First-principles data

Compound, Symmetry, Case, Method, Remark, Result, experiment
monoclinic Mg2Se3O, P2_1, with the lattice vectors of Mg2S3O, DFT-PBEsol, doubtful, εs 17.4, -
trigonal BaCa2P2, P-3m1, "ε_[11-20] = +1.5%, uniaxial", DFT (LDA), -, strain energy 1.061 meV/atom; stress along the uniaxial loading direction (positive for tension) 0.821 GPa, -
tetragonal scheelite BiVO4, -, -, DFT-PBEsol, -, atomic volume 12.6 Å3/atom, BiVO4 (Pbcn): volume 13.44 Å³/atom (diffraction)
monoclinic CsLiMgO2, C2/m, -, r²SCAN+D4, -, atomic volume 15.2 Å3/atom, -
rhombohedral CdHgZn5S7, R3m, -, DFT-PBEsol, -, atomic volume 20.8 Å3/atom, -
orthorhombic BN, Fmm2, at a pressure of 1 GPa, r²SCAN+rVV10, -, computed direct band gap 5.179 eV, "BN (hexagonal (layered), P63/mmc): smallest direct gap 6.42 eV (film, 300 K, photocurrent excitation spectroscopy)"
triclinic PCl3, P-1, -, DFT (LDA), -, bulk modulus B0 12 GPa, -
trigonal CoNi2In2, P3m1, -, DFT (r2SCAN), doubtful, lowest zone-centre optic mode frequency (negative when imaginary) 109.8 1/cm, -
tetragonal Cu2HgSnS4, I-42m, "ε_[110] = +2%, uniaxial", N12, without LO-TO splitting, maximum zone-center phonon frequency (no LO-TO splitting) 342 1/cm, -
cubic perovskite BaFeO3, -, -1.2% (111) biaxial strain, r²SCAN+SOC, -, total magnetic moment per atom 0.80 Bohr magnetons per atom, "unstrained BaFeO3 (cubic perovskite, Pm-3m): saturation moment per atom 0.7 μB (powder, in a saturating field, magnetisation)"
rhombohedral RbK2ScCl6, R-3, -, TASK, -, computed bandgap energy 5.33 eV, -
tetragonal CuAl, P4mm, -, DFT (r2SCAN), -, DOS within ~0.2 eV of EF 0.289 states/eV per atom, -